Computed values

When WMoGe4 [P4/mmm] is calculated with PBEsol, the volume is 14.9 Å³ per atom.
When Cd3Mn3S2Se4 [P-3m1] is calculated with HSE06 (remark: not the ground state), the magnetic moment is 1.25 μB per atom.
We ran r2SCAN on AlBP2 [Pmc2_1] and found that its density is 2.620 g/cm³, its mean distance to the nearest neighbour is 2.086 Å, its mean distance from B to its 4 nearest neighbours is 2.031 Å and its mean distance from Al to its 4 nearest neighbours is 2.334 Å.
When iron(IV) fluoride [Cmmm] (under uniaxial strain of +1.5% in the [100] direction) is calculated with rVV10 (remark: not the ground state), the magnetic moment is 0.00 μB per atom.
When Sr3CaCu2 [P4/mmm] is calculated with BEEF-vdW, the density of states within about 0.2 eV of the Fermi level is 1.007 states/eV per atom.
When Mg5AsP7 [Cm] is calculated with PET-OMat-S (machine-learned potential), the lowest optical phonon at the zone centre (negative if imaginary) is 73.12 cm⁻¹.
We ran r2SCAN on half-Heusler ZrPdGe [F-43m] and found that its formation energy is -0.86 eV per atom.
When KBeSb [P-6m2] is calculated with HSE06, the electron effective mass is 0.42 electron masses.
We ran PBEsol+DMFT on LaCo2Ga2B [P4/mmm] (+2.25% shear strain between [100] and [001]) and found that its largest lasting moment of a d shell in the paramagnet is 0.380 μB, its largest instantaneous moment of a d shell is 1.445 μB and its mass enhancement of the quasiparticles is 1.539.
When ZrTiSi2O8 [C222] is calculated with r²SCAN+D3(BJ)-ATM, the formation energy is -3.07 eV per atom.
We ran r2SCAN on 4H-SiC [P63mc] (at 15 GPa) (remark: without LO-TO splitting) and found that its highest zone-center phonon is 988 cm⁻¹. Measurements on SiC (3-layer polytype, F-43m) at ambient pressure find a highest zone-centre phonon of 795 cm⁻¹ (Raman).
When MgHgF4 [P4/mmm] is calculated with HSE06, the computed smallest direct gap is 4.205 eV and the median energy of the optical transitions is 14.24 eV.
We ran HSE06 on Zr4AuAlN2 [P-6m2] and found that its volume is 16.3 Å³ per atom.
When MgZn2Se3 [P-3m1] is calculated with MACE-MPA-0 (machine-learned potential) (remark: without LO-TO splitting), the highest zone-center phonon is 263 cm⁻¹.
We ran rev-vdW-DF2 on AgCuAl4 [P4/mcc] (in the unit cell of IrCuAl4) and found that its density of states within about 0.4 eV of the Fermi level is 0.351 states/eV per atom.
When GeSbSe3 [R-3] (+0.5% uniaxial strain along [1-100]) is calculated with HSE06+D3(BJ), the volume is 25.3 Å³ per atom.